DFT results

When Pb4Zn2SeTe5 (Pm, no. 6) (-0.8% biaxial strain in the (010) plane) is calculated with HSE06@PBE, the calculated min. direct gap is 1.363 eV. We ran PBEsol on GeSiC2 (R3m, no. 160) and found that its mean atomic volume is 11 Å³/atom. When rock-salt YBi (Fm-3m, no. 225) is calculated with RPBE, the DOS within ~0.2 eV of E_F is 0.146 states/eV per atom. We ran PBEsol on Mg10GeBi (C2) (+2.4% biaxial strain in the (001) plane) and found that its DOS within ~0.4 eV of E_F is 0.440 states/eV per atom. When NbVS2Se2 (P3m1) (at 1.5 GPa) is calculated with r²SCAN+rVV10, the net spin moment is 0.2 μ_B/atom. We ran PET-OMAD-S+D3(BJ) (machine-learned potential) on YSc2InN4 (I-4m2) (+2% biaxial strain in the (001) plane) and found that its mean atomic volume is 12 Å³/atom. We ran PBEsol on a 2D slab of Ga5SbSe9 (remark: doubtful) and found that its harmonic average of the effective mass of holes over crystal directions is 0.414 m0. We ran LDA on Hf2S2SeTe (Cm) (+0.75% shear strain between [010] and [100]) and found that its DOS within ~0.4 eV of E_F is 0.184 states/eV per atom, its energy relative to the unstrained structure is 0.074 meV/atom and its σ_shear is 0.140 GPa. We ran PBEsol on NiAs-type TiAs (P63/mmc, no. 194) (-0.8% biaxial strain in the (0001) plane) and found that its strain along the (0001) plane normal is 0.910 %. When beta-Si3N4 is calculated with PBE, the formation energy per atom is -1.1 eV/atom. When it is measured, the formation enthalpy is -828 kJ/mol (powder, 298.15 K, fluorine combustion calorimetry). When Lu8MnZn3 (P63mc, no. 186) is calculated with PBE, the length of lattice vector a is 9.803 Å and the c-axis length is 6.795 Å. When NaFe4BiO8 (R3m, no. 160) is calculated with PBE (remark: not the ground state), the mean atomic volume is 12 Å³/atom.